Compound  Symmetry  Theory  Result
cubic samarium(III) oxide  -  the Hubbard-I limit (on PBEsol, with multiplets scaled to measurement)  valence of the f ion in the Hubbard-I limit 3; energy to transfer an electron from the valence band to the f shell (Hubbard-I) 4.5 eV
yttrium tungstate (Y2W3O12)  #32  r²SCAN  κ_lat along the highest-conductivity axis (T = 300 K, r²SCAN) 1.06 W m-1 K-1
Br4 I4 Pd3 Pt1  #4  an optimally tuned hybrid with spin-orbit coupling  computed VBM–CBM gap 2.08 eV
Al1 B2 Cr1 V1  #63  PBEsol  net magnetic moment μ 0.00 Bohr magnetons per atom